Calculated properties

1. In$_5$AlP$_5$As [#156]: HSE06@PBE theoretical widest gap near the Fermi level 1.215 eV, theoretical gap between filled and empty levels 1.215 eV
2. tetragonal FeTe [P4/nmm], sheet, 1 layer: optB88-vdW work function 4.28 eV; vs observed: FeTe (P4/nmm): work function = 4.43 eV (film, 10 layers, (001) face, UPS)